Calculated properties

r²SCAN run on CsTlPbF6 [P312, #149] finished: volume = 23.5 Å³/atom
r2SCAN+rVV10 run on Rb3Ac3UTe8 [R-3m] finished: volume = 44.7 Å³/atom
r²SCAN run on LiH2As3O9 [P21/c, #14] finished: volume = 12.3 Å³/atom; vs expt.: volume = 12.15 Å³/atom (293 K, diffraction)
r²SCAN run on ScHfIrAu [P4mm] finished: volume = 18.2 Å³/atom
r2SCAN+rVV10 run on C8H12BrN3O3S [P21, #4] finished: volume = 9.7 Å³/atom
r²SCAN run on Sc4NiIr2 [R-3m, #166] finished: volume = 18.3 Å³/atom
r²SCAN run on La4C5 [Pbam] finished: volume = 19.8 Å³/atom
r²SCAN run on Sr2TeF2 [I4/mmm] finished: volume = 22.8 Å³/atom
r2SCAN+U run on Cu2CoTi3(PO4)6 [P1, #1] finished: volume = 12.1 Å³/atom
r²SCAN run on Pd2Pt [P-3m1] finished: volume = 15.1 Å³/atom
r²SCAN run on Y3Rh2 [R-3] finished: volume = 23.4 Å³/atom
r2SCAN+rVV10 run on TaPdTe5 [Cmcm, #63] finished: volume = 28.1 Å³/atom
r²SCAN run on Ca2LaIr9 [R-3m] finished: volume = 17.9 Å³/atom
r²SCAN run on TiNbMoIr [F-43m, #216] finished: volume = 15.7 Å³/atom
r²SCAN run on La2Rh3Ga2 [Cmcm, #63] finished: volume = 20.2 Å³/atom
r²SCAN run on Fe2NiPt5 [Pbam] finished: volume = 14.1 Å³/atom
r2SCAN+rVV10 run on RbSbOSe [Cc, #9] finished: volume = 28.4 Å³/atom
r²SCAN run on Ca2Rh6B [Fm-3m, #225] finished: volume = 15.0 Å³/atom
r2SCAN+rVV10 run on CrUSe4 [P2/m, #10] finished: volume = 25.5 Å³/atom
r2SCAN+rVV10 run on C12H15ClN2OS [P-1, #2] finished: volume = 10.1 Å³/atom
r2SCAN+rVV10 run on HfNbS4 [P2/m, #10] finished: volume = 21.3 Å³/atom
r2SCAN+rVV10 run on Sr2MgSe3 [Pnma, #62] finished: volume = 27.4 Å³/atom
r²SCAN run on B2 PdZn [Pm-3m, #221] finished: volume = 13.9 Å³/atom; vs expt.: PdZn (P4/mmm): volume = 14.06 Å³/atom (diffraction)
r2SCAN+rVV10 run on Ba2EuI6 [P-62m, #189] finished: volume = 39.3 Å³/atom
r²SCAN run on Sc4BCl6 [Pbam, #55] finished: volume = 23.9 Å³/atom; vs expt.: volume = 23.41 Å³/atom (diffraction)
r2SCAN+rVV10 run on C2H8Li2N8O8 [C2/c, #15] finished: volume = 8.8 Å³/atom; vs expt.: volume = 9.12 Å³/atom (153 K, diffraction)
r2SCAN+rVV10 run on C7H4INO4 [P21/c] finished: volume = 11.7 Å³/atom
r²SCAN run on Ca2RuRh3Si4 [P-4m2, #115] finished: volume = 16.7 Å³/atom
r²SCAN run on YCo [Pnma, #62] finished: volume = 21.0 Å³/atom
r²SCAN run on HfZn11Al [C2/m, #12] finished: volume = 14.6 Å³/atom
r²SCAN run on HfZn2Al [P4/mmm] finished: volume = 16.1 Å³/atom
r²SCAN run on BaMg2RhIn [P4/mmm] finished: volume = 27.0 Å³/atom